DFT results

## InMoSe3W2 (P21/m)
r2SCAN results
volume: 23.0 Å^3/atom

## VCr (Imma)
r2SCAN results
volume: 12.2 Å^3/atom

## ZrNi4S4 (I-42m)
PBEsol results
volume: 16.2 Å^3/atom

## Ag2Au2Ga (C2/c)
PBEsol results
volume: 16.6 Å^3/atom

## Mg2In4AlZnSn4 (I222), -1.5% biaxial strain in the (010) plane
PET-MAD-S 1.6 (machine-learned potential) results
volume: 24.4 Å^3/atom

## Ce2MnIr2 (C2/m)
PET-OMat-S (machine-learned potential) results
volume: 20.6 Å^3/atom

## Bi2InS4I (C2/m), +1.5% biaxial strain in the (001) plane
PBEsol results
volume: 27.2 Å^3/atom

## C5MoSi4 (R3m), +0.5% (0001) biaxial strain
PBEsol results
volume: 10.9 Å^3/atom

## Al2Ga4InSb7 (R3m), -1.5% (0001) biaxial strain
r2SCAN results
volume: 29.3 Å^3/atom

## In2N6Sc3Y (Amm2), -1.2% (001) biaxial strain
rSCAN results
volume: 12.2 Å^3/atom

## EuIn2 (Imma)
MACE-MPA-0 (machine-learned potential) results
volume: 28.7 Å^3/atom
observed: EuIn2 (P63/mmc): volume 28.11 Å³/atom (diffraction)

## AuPb2Pt (P-3m1)
HSE06 results
volume: 23.8 Å^3/atom

## AsGaInSb (P4/mmm), external pressure of 1.5 GPa
optB88-vdW results
volume: 24.6 Å^3/atom

## Ir2Ni2GeSi (P4mm)
HSE06 results
volume: 12.6 Å^3/atom

## ordered Zr0.75Ti0.25O2 (Cmmm)
BEEF-vdW results
volume: 12.6 Å^3/atom

## MoNbW (Cmme), external pressure of 16 GPa
MACE-MPA-0 (machine-learned potential) results
volume: 15.8 Å^3/atom

## PdSi3Zr (P2/m)
PET-OMat-S (machine-learned potential) results
volume: 16.7 Å^3/atom

## GeRe3 (I4/mmm)
PBEsol results
volume: 14.4 Å^3/atom

## MgPb3S6Sn2 (P3m1), -0.5% (0001) biaxial strain
r2SCAN results
volume: 24.3 Å^3/atom

## ordered CdS0.5Te0.5 (R3m), R3m site ordering, fraction of unlike pairs = 38%
PBEsol results
volume: 29.3 Å^3/atom

## Al2CuMo (P4/mmm), +2.4% (100) biaxial strain
LDA results
volume: 13.7 Å^3/atom

## Li2MgS4Si (I-42m)
HSE06 results
volume: 19.9 Å^3/atom

## Zr2OF5 (I4/mmm)
BEEF-vdW results
volume: 18.6 Å^3/atom

## C14H18Br2At2N2 (P-1), uniaxial [100] strain of +0.75%
HSE06 results
volume: 15.4 Å^3/atom

## HfZr5C6 (C2/m), +1.5% biaxial strain in the (100) plane
PBEsol results
volume: 12.9 Å^3/atom

## Cu3S4Sb (P-43m), -1% (110) biaxial strain
r2SCAN results
volume: 21.2 Å^3/atom
observed: unstrained Cu3S4Sb (I-42m): volume 19.49 Å³/atom (diffraction)

## O3W (P4/nmm)
N12-SX results
volume: 13.9 Å^3/atom
observed: volume 13.83 Å³/atom (diffraction)

## GaGe2Ru8 (Immm)
r2SCAN results
volume: 14.0 Å^3/atom

## Al4C4Si (P63mc), external pressure of 3 GPa
HSE06 results
volume: 11.0 Å^3/atom
observed: Al4C4Si (P63mc) at ambient pressure: volume 11.20 Å³/atom (298 K, diffraction)

## AsCdPSn (C2)
r2SCAN results
volume: 26.9 Å^3/atom

## CaCoZn3 (Pm-3m), external pressure of 15 GPa
PBEsol results
volume: 16.1 Å^3/atom

## NbPt3 (P21/m), external pressure of 15 GPa
PET-OMAD-S (machine-learned potential) results
volume: 14.6 Å^3/atom
observed: NbPt3 (P21/m) at ambient pressure: volume 15.35 Å³/atom (diffraction)